DFT results

| Formula | Symmetry | System | expt. | Functional | Volume [Å³ per atom] |
|---|---|---|---|---|---|
| alpha-MnSO4 | - | - | volume = 12.09 Å³/atom (diffraction) | DFT (PBE) | 12.6 |
| YCl | R-3m | - | - | r2SCAN+D3(BJ) | 28.0 |
| Ni4N | P-43m | +2% (001) biaxial strain | - | PET-OMAD-S (machine-learned potential) | 10.4 |
| VB3Si | P21/c | - | - | DFT (PBE) | 9.3 |
| InAlNSb | P3m1 | +1% uniaxial strain along [0001] | - | r2SCAN+SOC | 21.7 |
| AuMg3 | P63/mmc | +0.8% (0001) biaxial strain | unstrained AuMg3 (P63/mmc): volume = 19.72 Å³/atom (diffraction) | optB88-vdW | 20.8 |
| AgCo | Pm-3m | - | - | DFT (PBE) | 14.4 |
| wurtzite InSb | - | at a pressure of 0.5 GPa | InSb (F-43m) at ambient pressure: volume = 33.85 Å³/atom (diffraction) | MACE-MPA-0 (machine-learned potential) | 35.6 |
| BiTlCs2Cl6 | Fm-3m | - | - | PET-OMAD-S (machine-learned potential) | 36.1 |
| Mn3CrGe4 | R3 | -1.2% [0001] uniaxial strain | - | DFT (PBE) | 13.5 |
| ordered Ga0.25Al0.75Sb | Amm2 | - | - | PET-OMat-S (machine-learned potential) | 30.2 |
| Al2Ga2NP3 | Pm | - | - | PET-MAD-S 1.6 (machine-learned potential) | 17.5 |
| TiCa2SiO6 | P4/mmm | - | TiCa2SiO6 (Fm-3m): volume = 10.17 Å³/atom (diffraction) | SevenNet-l3i5 (machine-learned potential) | 10.5 |
| TiIrO4 | Cmmm | +1.5% uniaxial strain along [001] | - | DFT-LDA | 10.3 |
| TiMgO3 | P4mm | at a pressure of 2.5 GPa | TiMgO3 (R-3) at ambient pressure: volume = 10.25 Å³/atom (diffraction) | DFT-LDA | 11.4 |
| TiW3 | R-3m | - | - | MACE-MPA-0 (machine-learned potential) | 16.0 |
| GeSiN2O | Cm | - | - | DFT-LDA | 12.4 |
| ZrTiTaN3 | P3m1 | - | - | DFT (PBEsol) | 10.5 |
| γ-TaNO | - | +0.75% [010] uniaxial strain | unstrained TaNO (C2/m): volume = 13.51 Å³/atom (diffraction) | DFT (PBEsol) | 13.5 |
| t-HfO2 | - | -3.6% (001) biaxial strain | unstrained HfO2 (P21/c): volume = 11.53 Å³/atom (diffraction) | MACE-MPA-0 (machine-learned potential) | 10.6 |
| NbAl2 | Fm-3m | - | - | AM05 | 19.7 |
| Ta3AlC2 | P63/mmc | +2% biaxial strain in the (0001) plane | unstrained Ta3AlC2 (P63/mmc): volume = 13.18 Å³/atom (293 K, diffraction) | DFT (PBEsol) | 13.4 |
| bcc Bi | - | at a pressure of 0.5 GPa | Bi (R-3m) at ambient pressure: volume = 35.38 Å³/atom (diffraction) | WC | 29.8 |
| AuCoFe2 | P4/mmm | -3% (110) biaxial strain | - | DFT (PBE) | 12.8 |
| PbSnSeTe | P4/mmm | +2.4% biaxial strain in the (001) plane | - | DFT (PBE) | 33.1 |
| α-Co | P63/mmc | - | volume = 11.07 Å³/atom (diffraction) | DFT-LDA | 10.0 |
| ordered GaSe0.5S0.5 | P-6m2 | P-6m2 ordered phase, 0% dissimilar pairs | - | PET-OMAD-S+D3(BJ) (machine-learned potential) | 21.5 |
| Fe6Cr2P3 | Pmmn | - | - | DFT (PBE) | 11.2 |
| Ni7CoSi3Ge | Pm | -1.2% [001] uniaxial strain | - | PET-OMat-S (machine-learned potential) | 11.1 |
| Ge2Sn2S3Se | Cm | - | - | SevenNet-l3i5 (machine-learned potential) | 24.4 |
| monoclinic GaAlO3 | C2/m | - | - | PET-OMat-S (machine-learned potential) | 10.4 |
| ordered W0.5Mo0.5 | Ama2 | - | - | r2SCAN meta-GGA | 16.1 |